Calculated properties

Task: estimate the r²SCAN+U result for CaV3O7 (Pnma).
Answer: volume 13.0 Å³ per atom
In experiments on it, the volume is 13.01 Å³/atom (297 K, diffraction).

Task: estimate the r²SCAN+rVV10 result for Al<sub>3</sub>SbO<sub>6</sub> (C2/m).
Answer: energy of formation -2.87 eV per atom